GGA-PBEsol run on TiTaNiAu (P4mm) finished: bulk resistivity × MFP, directional mean = 12.63 10⁻¹⁶ Ω m², (ρλ)_ab = 10.69 10⁻¹⁶ Ω m², bulk resistivity × MFP, c direction = 19.82 10⁻¹⁶ Ω m², Hill-averaged Poisson ratio = 0.313, polycrystalline longitudinal sound velocity = 4.785 km s⁻¹, transverse elastic wave velocity in the polycrystal = 2.496 km s⁻¹
HSE run on MgPb₃S₂Se₂ (R-3m) finished: theoretical energy gap = 0.64 eV
TASK run on RbKZn2Sb2 (P-3m1) finished: me* = 0.10 m_e
optB88-vdW run on Ba₃HfTi₂P₆ (C2/m) finished: density of states within about 0.4 eV of the Fermi energy = 0.295 states/eV per atom, mixing energy relative to BaTiP₂ and BaHfP₂ in the R-3m structure = 5.623 meV/atom
HISS run on Sr₂Au (I4/mcm) finished: theoretical energy gap = 0.00 eV
HSE run on CdHg₃S₃Te (Pmn2₁) (remark: doubtful: it includes the strain energy of another functional's geometry) finished: mixing energy relative to Hg₄S₃Te and Cd₄S₃Te in the Pmn21 structure = 1.013 meV/atom
AM05 run on SrRh₂B₂ (Fddd) finished: density of states within about 0.2 eV of the Fermi energy = 0.210 states/eV per atom
GW (G0W0 from r2SCAN) run on Sc2ZnSnO6 (R3) finished: theoretical energy gap = 5.13 eV
HSE run on Cu₂CdGeSSe₃ (Cm), 3 GPa finished: theoretical energy gap = 1.20 eV
MS2 run on zinc-blende gallium arsenide, +3.6% strain along [111], no Poisson relaxation finished: theoretical lowest direct bandgap = 0.463 eV; vs expt.: unstrained GaAs (zincblende, F-43m): band gap 1.42 eV (300 K, spectroscopic ellipsometry)
r²SCAN run on Sr₂Fe₂OS₂Cl₂ (I4/mmm), uniaxial strain ε = +2% along [001] finished: total magnetic moment per atom = 0.89 μB/atom
HISS+SOC run on ScPtAl (P-62m), same cell size and shape as ScPtGa finished: density of states within about 0.2 eV of the Fermi energy = 0.467 states/eV per atom
PET-MAD-S 1.6+D3(BJ) (machine-learned potential) run on CsZnAs (C2/m) (remark: without LO-TO splitting) finished: ω_max(Γ) = 257 1/cm
r²SCAN run on sodium lutetium sulfide (NaLuS₂) (R-3m), (0001) plane strained biaxially by +3%, remaining dimensions unchanged finished: elastic strain energy = 17.32 meV/atom, mean in-plane normal stress in the tension-positive convention = 4.033 GPa
r2SCAN+SOC run on Sc₄Zr₂ZnGaC₂ (I4/mmm) finished: formation energy from the elements = -0.69 eV/atom
HSE run on Y₂ScAlN₄ (Pmmm) finished: theoretical lowest direct bandgap = 1.444 eV